Computed values

Compound; Space group; Case; Theory; Remark; Result; experiment
NbMo3S8; Pmm2; +4.5% uniaxial strain along [001], other dimensions held; GFN1-xTB (tight binding); doubtful: it relaxed to a cell whose proportions differ from the given one's by over 8%; "DOS near E_F (about ±0.4 eV) 0.326 states/eV per atom; elastic strain energy 14.26 meV per atom; applied uniaxial stress (σ > 0 for tension) 5.428 GPa"; -
Au2 Fe1 Ni1; P4/mmm; -; EAM (force field); not the ground state; volume per atom 14.1 Å3/atom; -
C1 Hf1 N1 Zr1; P3m1; -; PBE; -; "lattice constant a 3.216 Å; lattice parameter c 5.538 Å; density 9.903 g cm⁻³; mean nearest-neighbor separation 2.303 Å"; -
Al1 N2 Sc1; P4/mmm; under uniaxial strain of +2% in the [100] direction, other dimensions fixed; GW (G0W0@PBE); -; theoretical bandgap energy 1.71 eV; -
NbMoSe4; Cm; -0.75% uniaxial strain along [100]; GFN1-xTB (tight binding); -; "DOS near E_F (about ±0.2 eV) 0.726 states/eV per atom; elastic strain energy 0.494 meV per atom; applied uniaxial stress (σ > 0 for tension) -0.868 GPa"; -
Ni2CoPd; P4/mmm; -; PET-OMat-S (machine-learned potential); -; E_f 0.02 eV atom⁻¹; -
nickel metavanadate; P-1; under uniaxial strain of +2% in the [001] direction, other dimensions fixed; PET-OMat-S (machine-learned potential); -; "elastic strain energy 2.386 meV per atom; applied uniaxial stress (σ > 0 for tension) 3.225 GPa"; -
S8 Sn2 Ti1 Zr1; -; two-dimensional (2D) nanosheet, +1.5% in-plane biaxial strain; PBE; -; electron affinity χ 6.10 eV; -
Zn2InGa3O8; R-3m; -; r2SCAN; doubtful; harmonic mean of the directional hole effective masses 1.921 m_e; -
LaNiSi; I41md; -; WC; -; DOS near E_F (about ±0.2 eV) 0.779 states/eV per atom; -
C1 P5 Ta6; P2/m; -; LDA (VWN); -; DOS near E_F (about ±0.4 eV) 0.541 states/eV per atom; -
Cd4 Se1 Te3; Pmm2; ε_biax = -4.5% in the (100) plane; WC; -; electron effective mass m* 0.05 m_e; -
H6 Li1 Na2; P-62m; -; PET-OMat-S (machine-learned potential); -; volume per atom 10.0 Å3/atom; -
Ru3Ag; Cmmm; -; PBE; -; wavenumber of the lowest-lying optical phonon at the Brillouin zone centre (negative if imaginary) -83.75 cm-1; -
Cu2 Ga2 S3 Se1; C2; C2 configuration, 42% heteroatomic pairs; PBEsol; -; volume per atom 19.0 Å3/atom; -
Cd1 Cu4 Se8 Si2 Zn1; Pm; -; PBEsol; -; "density 5.434 g cm⁻³; mean nearest-neighbor separation 2.352 Å; lattice constant a 6.469 Å; lattice parameter b 7.845 Å; lattice parameter c 6.745 Å; lattice angle β of the conventional cell 90.06 deg"; -
ZrWN2; P-3m1; -; PBE; -; E_f -0.77 eV atom⁻¹; -
zirconium monogermanide; Fm-3m; -; PET-MAD-S 1.6 (machine-learned potential); -; "longitudinal sound velocity v_l (polycrystalline) 4.900 km s⁻¹; transverse acoustic velocity v_T in polycrystalline form 2.237 km s⁻¹; Θ_D (elastic) 274.8 K"; -
Ca2TiSiO6; Fm-3m; -1.2% uniaxial strain along [001]; PBE; -; volume per atom 10.4 Å3/atom; unstrained Ca2TiSiO6 (Fm-3m): volume = 10.17 Å³/atom (diffraction)
In2PAs; R3m; -; PBEsol; -; wavenumber of the lowest-lying optical phonon at the Brillouin zone centre (negative if imaginary) 46.27 cm-1; -
Sb2 Se1 Te2; -; two-dimensional (2D) nanosheet, +4.8% in-plane biaxial strain; PBE; -; wavenumber of the lowest-lying optical phonon at the Brillouin zone centre (negative if imaginary) 39.02 cm-1; -
SnGeSi2O8; P3; +1.6% biaxial strain in the (0001) plane; PBE+D3; -; electron effective mass m* 0.64 m_e; -
Cd2 La1 Na1 P4 Zn2; Pm; uniaxial strain ε = +2% along [010]; PBEsol; -; "maximum distance from Cd to its first-shell neighbors 2.626 Å; mean ε_trans -0.549 %"; -
Cd2 Cr1 Pt2 V1; Cm; -; PBE; -; "DOS near E_F (about ±0.4 eV) 0.900 states/eV per atom; largest local spin magnetic moment μ_spin 3.352 μB"; -
cubic strontium stannate; -; -; r2SCAN; -; volume per atom 13.5 Å3/atom; SrSnO3 (Pnma): volume = 13.13 Å³/atom (diffraction)
Nb1 Ru3 Ti2; P4/mmm; -; PBEsol; -; E_f -0.57 eV atom⁻¹; -
Co1 Ru3 Si10 Ti1; R3m; -; vdW-DF; doubtful: it includes the strain energy of another functional's geometry; E_f -0.13 eV atom⁻¹; -
ilmenite-type zinc metasilicate; -; -; revPBE+D3(BJ); doubtful: it includes the strain energy of another functional's geometry; total energy with respect to the Cm structure -232.9 meV per atom; -
C1 Li1; P-6m2; -; WC; -; DOS near E_F (about ±0.2 eV) 0.333 states/eV per atom; -
Ga2 Pd3 Sn2; Cm; -; PBE; -; volume per atom 19.4 Å3/atom; -
Bi1 Ca6 N2 Si1; Fm-3m; -; MACE-MPA-0 (machine-learned potential); -; volume per atom 23.7 Å3/atom; -
Al1 Ga1 N2; P3m1; ε_biax = +2% in the (0001) plane; PBEsol; -; volume per atom 11.3 Å3/atom; -